Computed values

α-nickel(II) sulfide by DFT (LDA) -> D(E) averaged from about 0.2 eV below to about 0.2 eV above E_F 0.585 states/eV per atom, Fermi-surface average of v_F 3.747 10⁵ m/s
hcp cadmium (space group P6₃/mmc) by DFT (LDA) -> atomic volume 20.0 Å3/atom [experimental value: volume 21.59 Å³/atom (diffraction)]
ordered AlP₀.₅As₀.₅ (space group Ima2) by SevenNet-l3i5 (machine-learned potential) -> ΔE_f -0.57 eV/atom
EuGaNi₂Si (space group I4mm) by PET-OMat-S (machine-learned potential) (remark: without LO-TO splitting) -> ω_max(Γ) 350 cm^-1
MgY4ScIr2 (space group R-3m) by DFT-PBE -> D(E) averaged from about 0.2 eV below to about 0.2 eV above E_F 0.810 states/eV per atom
VTaO4 (space group Cmmm), +2.4% uniaxial strain along [001], other dimensions held by DFT-PBE -> mean distance to the closest neighbouring atom 2.014 Å, shortest center-to-vertex distance in the V coordination polyhedron 2.032 Å, longest V bond length in the first coordination shell 2.072 Å
CdO₄Sc₂ (space group Fd3̄m) by DFT-PBEsol -> softest optical mode frequency at q = 0 (negative if unstable) 123.0 cm^-1, direction-averaged optical dielectric constant 4.632, long-wavelength index of refraction (isotropic average) 2.152, n_e − n_o 0.000
ScInY2O6 (space group R3) by SevenNet-l3i5+D3(BJ) (machine-learned potential) -> C44 62.38 GPa, polycrystalline Poisson's ratio ν (Hill average) 0.319, longitudinal wave speed c_L in a polycrystal 6.536 km/s, shear sound speed (polycrystalline) 3.367 km/s, Debye temperature Θ_D from the average sound velocity 472.8 K
Nb₂P₅ (space group Pnma), +1% biaxial strain in the (001) plane by DFT-PBE -> D(E) averaged from about 0.4 eV below to about 0.4 eV above E_F 0.362 states/eV per atom, E_strained − E_unstrained 2.924 meV per atom, average in-plane stress (σ_xx + σ_yy)/2 (tensile > 0) 2.984 GPa
Ba₂HfO₆Pb (space group P4/mmm), -2.4% uniaxial strain along [001] by r2SCAN+SOC -> E_strained − E_unstrained 7.145 meV per atom, stress along the uniaxial loading direction (positive for tension) -6.508 GPa
As₂O₂PbTe₂ (space group R3̄m) by PBE+rVV10L -> calculated VBM–CBM gap 0.52 eV
Bi₂Cl₂OS (space group P4̄m2) by r2SCAN+D4 -> ΔE_f -0.93 eV/atom
B₇N₈Sb (space group Amm2) by GFN1-xTB (tight binding) -> atomic volume 10.4 Å3/atom
CdSiMoO6 (space group P312), +2.4% uniaxial strain along [1-100] by PET-OMat-S+D3(BJ) (machine-learned potential) -> atomic volume 11.5 Å3/atom
simple cubic Bi (space group Pm-3m) by rSCAN -> D(E) averaged from about 0.2 eV below to about 0.2 eV above E_F 0.521 states/eV per atom, Fermi-surface average of v_F 17.62 10⁵ m/s
zinc blende scandium nitride by hybrid DFT (HSE06) -> calculated smallest direct gap 3.612 eV [experimental value: ScN (rock-salt, Fm-3m): smallest direct gap 2.1 eV]
HfMo₃N₆Nb₂ (space group P3m1), +1.5% uniaxial strain along [1-100] by DFT (r2SCAN) -> atomic volume 10.6 Å3/atom
Ge₂N₄Si (space group Pm), +2% uniaxial strain along [010], other dimensions held by DFT (LDA) -> average electron effective mass 0.34 m_0
wurtzite gallium nitride (space group P6₃mc) by DFT (LDA) (remark: without LO-TO splitting) -> ω_max(Γ) 720 cm^-1 [experimental value: highest zone-centre phonon 692 cm⁻¹ (300 K, inelastic x-ray scattering)]
CdO₂Te₂Zn₃ (space group P4̄m2) by MACE-MPA-0 (machine-learned potential) -> G_VRH 14.07 GPa, polycrystalline Young's modulus (Hill) 39.51 GPa, C11 88.56 GPa, C12 59.71 GPa, C13 57.67 GPa, C33 88.07 GPa
CuMgZn (space group Imma), +3.6% uniaxial strain along [100] by DFT-PBE -> atomic volume 15.7 Å3/atom
Mg4SeTe3 (space group Pmm2) by HSE06@PBE -> calculated smallest direct gap 2.877 eV
N₄Si₂Zr (space group Pm), -2% uniaxial strain along [100] by DFT-PBE -> longest Si bond length in the first coordination shell 1.853 Å, ⟨ε_⊥⟩ 0.437 %
AsBrSn₂ (space group Amm2), at 1 GPa by rVV10 -> cell length a 4.290 Å, b-axis lattice constant 4.367 Å, unit-cell parameter c 12.09 Å, crystallographic density D_x 5.753 g/cm3, mean distance to the closest neighbouring atom 2.865 Å, shortest center-to-vertex distance in the Sn coordination polyhedron 2.655 Å
MgMnTi4O8 (space group F-43m) by MACE-MPA-0 (machine-learned potential) -> bulk modulus B 157 GPa
NbO₈TiW₂ (space group Cmmm) by DFT (r2SCAN) -> D(E) averaged from about 0.4 eV below to about 0.4 eV above E_F 0.408 states/eV per atom
MgPb₃S₅Sn (space group I4mm), on the lattice of Pb3CdSnS5 by HSEsol -> calculated VBM–CBM gap 0.75 eV
CoH₆V₂Y (space group Amm2) by PBEsol+U -> calculated VBM–CBM gap 0.00 eV
CdMgO₆Sn₂ (space group R3), -1% biaxial strain in the (0001) plane by SevenNet-0+D3(BJ) (machine-learned potential) -> atomic volume 12.2 Å3/atom
Ga₂Ru₂Th (space group I4/mmm) by PET-OMat-S (machine-learned potential) -> atomic volume 18.6 Å3/atom
MnFeNi2 (space group Pmmm), +3.38% shear strain between [001] and [010] by SevenNet-l3i5 (machine-learned potential) -> E_strained − E_unstrained 4.864 meV per atom, shear stress 4.093 GPa
AlGaIn₂O₆ (space group Cm), on the lattice of Sc2GaAlO6 by DFT-PBEsol -> mean distance to the closest neighbouring atom 1.919 Å, ⟨d_NN⟩ (In site, 6-fold coordination) 2.162 Å